Q: What does HSE06@PBE give for ordered Ge$_{1.5}$SnSi$_{0.5}$N$_4$ (Pm, monoclinic) (+3% [100] uniaxial strain)?
A: The calculated direct gap E$_g$,dir is 2.670 eV.

Task: estimate the HSE06@PBE result for ordered AlSb$_{0.5}$As$_{0.5}$ (R3m, rhombohedral).
Answer: calculated direct gap E$_g$,dir 0.958 eV

Task: estimate the HSE06 result for wurtzite magnesium oxide (P6$_3$mc, hexagonal) (-1.5% (11-20) biaxial strain).
Answer: calculated direct gap E$_g$,dir 5.101 eV
Measurements on unstrained MgO (rock-salt, Fm-3m) find a band gap of 7.8 eV (approximate).

Q: What does r²SCAN give for SnGe3Si12 (Cm) (+2.4% biaxial strain in the (100) plane, other dimensions held)?
A: The calculated direct gap E$_g$,dir is 0.636 eV.

Q: What does PBE0@PBE give for SnGe2N4 (P21/m)?
A: The calculated direct gap E$_g$,dir is 3.251 eV.

Q: What does PBEsol give for Al$_3$P$_2$As (P3m1, trigonal) (-0.75% [0001] uniaxial strain)?
A: The calculated direct gap E$_g$,dir is 2.325 eV.

Q: What does PBE give for rock-salt CsF (Fm-3m)?
A: The calculated direct gap E$_g$,dir is 5.753 eV.

Task: estimate the PBE+D3(BJ) result for KLaSn$_2$O$_6$ (P4/mmm, tetragonal).
Answer: calculated direct gap E$_g$,dir 2.046 eV

Q: What does B3LYP give for titanium dioxide-II?
A: The calculated direct gap E$_g$,dir is 4.335 eV.
Experiment gives TiO2 (anatase, I41/amd) a smallest direct gap of 3.5 eV.

Task: estimate the GW (G₀W₀@PBEsol) result for GaInN2 (R-3m).
Answer: calculated direct gap E$_g$,dir 1.283 eV
In the lab, In0.5Ga0.5N (alloy, wurtzite, P63mc) shows a band gap of 1.75 eV (film, 295 K, optical absorption).

Task: estimate the PBE0@PBE result for ordered Sn$_{0.5}$Ge$_{0.5}$C$_7$ (P-4m2, tetragonal) (under an applied pressure of 4 GPa).
Answer: calculated direct gap E$_g$,dir 3.548 eV

Q: What does PBE give for ordered Mg$_{0.25}$Zn$_{0.75}$O (Cm, monoclinic) (+2.4% equibiaxial strain in (100), other strain components zero)?
A: The calculated direct gap E$_g$,dir is 1.273 eV.
As measured, Mg0.25Zn0.75O (alloy, wurtzite, P63mc) has a band gap of 3.8 eV (film, 300 K, optical absorption).